formula & space group & functional & remark & result & observed \\
\hline
CrHf2O5 & C2/m & DFT (PBE) & - & largest atomic moment 2.92 μB; magnetisation 0.00 T; lead of parallel spins over the best other order -13 meV per magnetic atom & - \\
Ga2Fe2MgN5 & C2, No. 5 & DFT (r2SCAN) & - & largest atomic moment 3.31 μB; magnetisation 0.10 T; lead of parallel spins over the best other order -293 meV per magnetic atom & - \\
Ni2MnF6 & P42/mnm & r²SCAN+U & - & largest atomic moment 4.24 μB; magnetisation 0.00 T; lead of parallel spins over the best other order -26 meV per magnetic atom & - \\
CoNiCa2O6 & P21/c, No. 14 & DFT (r2SCAN) & the magnetic order is undecided & largest atomic moment 0.92 μB; magnetisation 0.00 T; lead of parallel spins over the best other order -2.8 meV per magnetic atom & - \\
ZrFeCl6 & P-31c, No. 163 & r²SCAN+U & the magnetic order is undecided & largest atomic moment 3.62 μB; magnetisation 0.00 T; lead of parallel spins over the best other order 0.0 meV per magnetic atom & - \\
Mn2GeRuO6 & R3, No. 146 & r²SCAN+U & the magnetic order is undecided & largest atomic moment 4.11 μB; magnetisation 0.90 T; size of the spin polarisation at Fermi level 100 %; lead of parallel spins over the best other order 4 meV per magnetic atom & - \\
YbCrO3 & Pnma & r²SCAN+U & the magnetic order is undecided & largest atomic moment 2.35 μB; magnetisation 0.00 T; lead of parallel spins over the best other order -33 meV per magnetic atom & ordered moment 2.8 μB (for Cr, 4.2 K) \\
NbCr3Li2O8 & P63mc, No. 186 & r²SCAN+U & - & largest atomic moment 2.39 μB; magnetisation 0.00 T; lead of parallel spins over the best other order -19 meV per magnetic atom & - \\
MnGa2Se4 & I-42m & DFT (r2SCAN) & - & largest atomic moment 4.27 μB; magnetisation 0.00 T; lead of parallel spins over the best other order -10 meV per magnetic atom & MnGa2Se4 (I-4): ordered moment 4.8 μB (for Mn, neutron powder diffraction at 4.2 and 3 K) \\
manganous oxide & P4/nmm, No. 129 & DFT (r2SCAN) & - & largest atomic moment 3.91 μB; magnetisation 0.00 T; lead of parallel spins over the best other order -280 meV per magnetic atom & MnO (Fm-3m): ordered moment 5 μB (for Mn, neutron diffraction) \\
Co3NiLiO8 & R-3m, No. 166 & DFT (r2SCAN) & the magnetic order is undecided & largest atomic moment 0.52 μB; magnetisation 0.00 T; size of the spin polarisation at Fermi level 0.0 %; lead of parallel spins over the best other order -1 meV per magnetic atom & - \\
VTiCs2Cl6 & P-3m1, No. 164 & r²SCAN+U & the magnetic order is undecided & largest atomic moment 2.47 μB & - \\